First-principles data

Formula  Space group  System  experiment  Theory  Remark  Result
Pd3Ru3GeSi2  No. 174  -  -  AM05  -  density of states within about 0.2 eV of the Fermi energy 0.996 states/eV per atom; maximum atom-resolved spin moment 0.001 Bohr magnetons
Ba2PbSnO6  P4/mmm  +0.5% biaxial strain in the (001) plane  -  DFT-PBE  doubtful  density of states within about 0.2 eV of the Fermi energy 0.057 states/eV per atom
PbRuO3  Pm-3m  -  -  DFT-PBEsol  -  DOS(EF) 0.585 states/eV per atom; near-EF spin polarization -3.37 %; isotropic shear modulus μ (Hill approximation) 68.46 GPa; Young's modulus E in the Hill approximation 183.6 GPa; elastic tensor component C11 301.3 GPa; elastic tensor component C12 138.1 GPa
rhombohedral CrCl3  -  -  ordered moment 2.86 μB (single crystal, for Cr, 5.5 K, single-crystal neutron diffraction)  DFT-r2SCAN  -  maximum atom-resolved spin moment 2.697 Bohr magnetons
YScInN3  No. 156  -  -  DFT-PBEsol  -  static dielectric constant κ 47.8
CoRh  C2/m  -  -  DFT-PBE  -  magnetization M 1.06 μ_B/atom
BiRuO3  No. 99  -  -  CHGNet 0.3.0 (machine-learned potential)  -  atomic volume 13.4 Å³ per atom
MgAl2O4  No. 74  -  MgAl2O4 (Fd-3m): formation enthalpy -2299.1 kJ/mol, or -3.4041 eV/atom (298.15 K, oxide melt solution calorimetry)  vdW-DF  -  ΔEf -3.11 eV/atom
Sn4Hf3GeN8  No. 6  +0.5% biaxial strain in the (100) plane  -  PET-OMat-S (machine-learned potential)  -  atomic volume 16.7 Å³ per atom
Zr4CdAlC2  No. 187  +0.75% biaxial strain in the (0001) plane  -  DFT (LDA)  -  density of states within about 0.2 eV of the Fermi energy 0.606 states/eV per atom
Ti3Pt3Ge2Si  No. 156  -0.5% biaxial strain in the (0001) plane  -  DFT (LDA)  -  calculated band gap Eg 0.82 eV
AuNi2Sn  P-6m2  -  -  DFT-PBE  doubtful: it includes the strain energy of another functional's geometry  ΔEf 0.01 eV/atom
ZrNbN2  No. 123  -  -  PET-MAD-S 1.6 (machine-learned potential)  -  total energy with respect to the P3m1 structure -274.8 meV per atom
body-centered cubic Au  -  -  Au (Fm-3m): volume 16.96 Å³/atom (diffraction)  DFT-PBE  -  atomic volume 18.0 Å³ per atom
TaV2W3  No. 65  -  -  DFT (LDA)  -  atomic volume 14.8 Å³ per atom
Sr2HfZrN4  No. 12  +1.5% uniaxial strain along [100]  -  HSE06@PBE  -  calculated smallest direct gap 1.655 eV